When trigonal Pb2SnI6 in P-3m1, No. 164 ((0001) biaxial strain, ε = -1.5%) is calculated with rVV10, the strain normal to the (0001) plane is 1.613 %.
When CdCl2 in R-3m is calculated with r2SCAN+D3(BJ)-ATM, the calculated band gap is 4.17 eV. Measurements on it find a band gap of 6.4 eV (single crystal, near-normal-incidence reflectance).
When hexagonal ordered In0.5Ga0.5Se0.5Te0.5 in P-6m2, No. 187 is calculated with HSE06 hybrid DFT, the calculated band gap is 0.97 eV.
When BaSrTi2O6 in Cm is calculated with MACE-MPA-0+D3(BJ) (machine-learned potential) (remark: without LO-TO splitting), the highest zone-center phonon frequency is 751 cm⁻¹.
We ran SevenNet-0+D3(BJ) (machine-learned potential) on TiSnS4 in P-3m1 (+1.6% biaxial strain in the (0001) plane) and found that its volume is 20.7 Å³ per atom.
When trigonal In2Al4N3Sb3 in P3m1, No. 156 is calculated with DFT-LDA, the density of states within about 0.4 eV of the Fermi level is 0.271 states/eV per atom.
When TaMoS2Se2 in P3m1 is calculated with PBE+D3(BJ), the lattice constant a is 3.287 Å, the lattice constant c is 24.71 Å, the density is 7.170 g/cm³, the mean distance to the nearest neighbour is 2.489 Å, the shortest distance from S to its first shell of neighbours is 2.421 Å and the longest distance from S to its first shell of neighbours is 2.449 Å.
When hexagonal AlBN2 in P-6m2, No. 187 is calculated with rev-vdW-DF2, the density is 2.211 g/cm³, the mean distance to the nearest neighbour is 1.660 Å, the lattice constant a is 2.875 Å, the lattice constant c is 6.905 Å and the mean distance from the Al site to its 3 nearest neighbours is 1.660 Å.